According to MACE-MPA-0+D3(BJ) (machine-learned potential), β-Cu2HgI4 in I-42m (-1.5% uniaxial strain along [001]) has a V/N of 32.0 Å³/atom. Measurements on unstrained Cu2HgI4 (I-42m) find a volume of 32.45 Å³/atom (diffraction).